First-principles data

1. CsKRb2I2Br2 (I-4m2): PBE0@PBE calculated band gap 5.52 eV
2. Sb2SeTe2 (R3m, rhombohedral): HSE06 calculated band gap 0.28 eV [experimental value: Sb2SeTe2 (R-3m): band gap = 0.34 eV (296 K, optical transmission)]
3. bismuth selenide chloride(010) slab (Pnma, orthorhombic), slab thickness = 8.3 Å: HSE06@PBE calculated band gap 2.83 eV
4. α-LiFeO2-type lithium indate(001) slab, slab thickness = 4.6 Å: PBE calculated band gap 0.75 eV [experimental value: bulk LiInO2 (tetragonal, I41/amd): band gap = 4.0 eV (powder, UV-vis diffuse reflectance)]
5. alpha-PtO2 (P-3m1): HSE06@PBE calculated band gap 2.82 eV [experimental value: PtO2 (P-3m1): band gap = 1.3 eV (film, optical)]
6. Lu2CoRu5B4 (Cmmm, orthorhombic): PBE calculated band gap 0.00 eV
7. orthorhombic plumbous chloride(010) slab, slab thickness = 4.5 Å: HSE06@PBE calculated band gap 4.13 eV [experimental value: bulk PbCl2 (orthorhombic, Pnma): band gap = 4.88 eV (298 K)]
8. platinum(IV) selenide, 2D sheet: PBE (remark: doubtful: the k-points may have missed a band edge, or a crossing of bands) calculated band gap 1.45 eV
9. titanium(IV) oxide (P63/mmc, hexagonal): HSE03 calculated band gap 4.67 eV [experimental value: TiO2 (phase not stated): band gap = 3.2 eV (bulk)]
10. beta-gallium sesquioxide(100) slab, slab thickness = 17.7 Å: PBE calculated band gap 2.49 eV [experimental value: bulk Ga2O3 (β, C2/m): optical gap = 4.7 eV (single crystal, (100) face, UV transmission)]
11. 2H-molybdenum(IV) telluride (P63/mmc, hexagonal), 2D sheet, layer count 2: LDA (VWN) calculated band gap 0.94 eV [experimental value: MoTe2 (P63/mmc): optical gap = 1.1 eV (nanostructure, 1 layer, absorption spectrum)]
12. CoAgAl2 (P4mm), (110) surface, 4.5 Å film: PBEsol calculated band gap 0.00 eV